Computed values

| formula | symmetry | functional | theoretical band gap [eV] | experiment |
|---|---|---|---|---|
| CaF4Zn | I41/a, no. 88 | PBE0 | 8.39 | - |
| ThSc3Sb4 | Cmmm | r2SCAN+rVV10 | 0.00 | - |
| AgLaO4Ti | P4/nmm, no. 129 | DD-RSH-CAM with spin-orbit coupling | 3.94 | - |
| Ca2InN4P | Pmn21, no. 31 | G0W0 with spin-orbit coupling | 2.29 | - |
| Be2S3Zn | Fdd2, no. 43 | r²SCAN | 3.55 | - |
| MnNb8O28Sn7 | C2, no. 5 | r2SCANh | 2.87 | - |
| C6H7NBrCl | Pca21, no. 29 | HSE | 5.00 | - |
| Cd3PbTe12Zn8 | P1, no. 1 | HSEsol | 1.27 | - |
| CdAlSbSe | R3m | r2SCAN+rVV10 | 0.89 | - |
| Gd2HgS4 | Fd-3m, no. 227 | HSE | 1.17 | - |
| Bi2WO6 | C2/m | HSE06+D3 | 3.23 | - |
| IrSr3 | Pnma, no. 62 | optB86b-vdW | 0.00 | - |
| GeK4Se4 | P-421c, no. 114 | HSE | 2.96 | GeK4Se4 (cubic): band gap = 2.46 eV |
| FeTiTe | F-43m | HSE | 2.03 | - |
| Cu2GaAlO4 | P-3m1 | HSE | 2.87 | CuAl0.5Ga0.5O2 (alloy, R-3m): band gap = 2.84 eV (optical absorption) |
| half-Heusler LiMgSb | F-43m, no. 216 | HSE06 with spin-orbit coupling | 1.44 | - |